Computed values

When LiNO3 (R-3c) is measured, a = 4.68, c = 15.23 Å (G0_1 type). We ran AM05 on rhombohedral lithium nitrate (R-3c) and found that its lattice constant a is 4.734 Å and its lattice constant c is 15.284 Å.

When Be4B (P4/nmm) is measured, the bulk modulus is 123 GPa (298 K, adiabatic). We ran PBE+D3 on tetragonal tetraberyllium boride (P4/nmm) and found that its bulk modulus is 149 GPa.

Experimentally, MnSe2 (Pa-3) has a volume of 22.02 Å³/atom (diffraction). When pyrite-type MnSe2 (Pa-3) is calculated with BEEF-vdW, the volume is 23 Å³ per atom.

Experimentally, ZrN (Fm-3m) has a formation enthalpy of -87 kcal/mol, or -1.89 eV/atom (298 K). When rock-salt ZrN (Fm-3m) is calculated with r2SCAN0, the formation energy is -1.9 eV per atom.

Measurements on NaSi3BO8 (P-1) find a = 7.839, b = 12.373, c = 6.807 Å (triclinic feldspar, B ordered in T1o, single crystal, 300 K, C-1 setting, single-crystal X-ray diffraction, on the paper's own axes). We ran BLYP on NaSi3BO8 (P-1) and found that its lattice constant a is 6.925 Å, its lattice constant b is 7.353 Å, its lattice constant c is 7.579 Å, its cell angle α is 114.84 degrees, its cell angle β is 100.96 degrees and its cell angle γ is 106.80 degrees.

We ran GGA-PBE on orthorhombic lithium nickel phosphate (Pnma) and found that its formation energy is -1.9 eV per atom.

We ran revPBE on L12 AlZr<sub>3</sub> and found that its elastic constant C33 is 143 GPa, its elastic constant C44 is 72.2 GPa and its elastic constant C66 is 72.2 GPa.

Measurements on GaSb (F-43m) find a C44 of 43.3 GPa (cubic, 298 K). When zinc-blende gallium antimonide is calculated with DFT-LDA, the elastic constant C33 is 86.6 GPa, the elastic constant C44 is 42.5 GPa and the elastic constant C66 is 42.5 GPa.

When KIO4 (I41/a) is measured, the refractive index is 1.6205 (tetragonal, at 589 nm). When KIO4 (I41/a) is calculated with r2SCAN0 (remark: of the electrons alone, at long wavelengths), the refractive index is 1.58 and the birefringence is 0.0218.

We ran TASK on Pb3O4 (P42/mbc) (on the r2SCAN structure) and found that its calculated least direct gap is 2.12 eV.

When tetragonal C12A7 (I-4) is calculated with DFT-LDA, the highest phonon at Γ with LO-TO splitting is 938 cm⁻¹.

When 1T-ZrSe2 (P-3m1) is calculated with OFR2 (remark: without LO-TO splitting), the highest zone-center phonon frequency is 251 cm⁻¹.

When tenorite (copper(II) oxide) is calculated with r2SCAN+D3 (remark: with HSE06's ε∞), the highest phonon at Γ with LO-TO splitting is 657 cm⁻¹.

When rhombohedral CrSc<sub>3</sub>O<sub>6</sub> (R-3) is calculated with PBE+U, the highest phonon at Γ with LO-TO splitting is 701 cm⁻¹.

As measured, Mn2P2O7 (C2/m) has a volume of 11.45 Å³/atom (diffraction). When thortveitite-type Mn2P2O7 (C2/m) is calculated with GGA-PBEsol, the volume is 11 Å³ per atom.

In the lab, GaTiNi2 (Fm-3m) shows a = 5.88 Å (diffraction). We ran revPBE+D3 on Heusler GaTiNi<sub>2</sub> (Fm-3m) and found that its lattice constant a is 5.786 Å.